{"compound": "c-BN", "system": "+1.5% (111) biaxial strain", "method": "DFT-r2SCAN", "volume [Å3/atom]": 6.1, "experiment": "unstrained BN (F-43m): volume 5.91 Å³/atom (diffraction)"}